PBEsol predicts that trigonal CdZrCSe (space group P3m1) (remark: without LO-TO splitting) has an ω_max(Γ) of 737 cm⁻¹.

PBE gives orthorhombic TiTaSi2 (titanium tantalum silicide) (space group Pmmm) (lattice parameters set to TiVSi2 values) (remark: without LO-TO splitting) an ω_max(Γ) of 429 cm⁻¹.

r2SCAN gives a sheet of Mo2S3Te (+1.5% biaxial strain in its plane) an average nearest-neighbor distance ⟨d_NN⟩ of 2.463 Å, an out-of-plane distance between the outermost atoms of 3.947 Å, a d_min(Mo–first shell) of 2.405 Å and a longest Mo–neighbour distance in the first coordination sphere of 2.734 Å.

PBE predicts that hexagonal NaAuTe (sodium gold telluride) (space group P63/mmc) (uniaxial strain ∥ [0001]: -0.5%) has a V/N of 27.6 Å^3/atom. Experiment gives unstrained NaAuTe (P63/mmc) a volume of 25.54 Å³/atom (diffraction).

rigid-ion Morse (force field) predicts that rhombohedral MgGeO3 (space group R-3) (lattice parameters set to MgSnO3 values) has an elastic constant C44 of 20.95 GPa, a ν_VRH of 0.295, a v_L (polycrystal) of 5.487 km/s, a v_t (polycrystal) of 2.958 km/s and a Debye temperature Θ_D from the average sound velocity of 436.2 K. As measured, unstrained MgGeO3 (ilmenite structure, R-3) has a longitudinal speed of sound of 7.97 km/s (polycrystal) and a transverse speed of sound of 4.21 km/s (polycrystal).

PBEsol gives tetragonal ordered W0.75Mo0.25O3 (space group P4mm) (+1% isotropic strain within the (001) plane) an out-of-plane strain normal to (001) of -0.806 %.

PET-MAD-S 1.6 (machine-learned potential) predicts that VHfSi2 (space group P21/m) has a V/N of 15.0 Å^3/atom.

EAM (force field) gives TaMo3 (space group P4/mmm) a V/N of 16.1 Å^3/atom.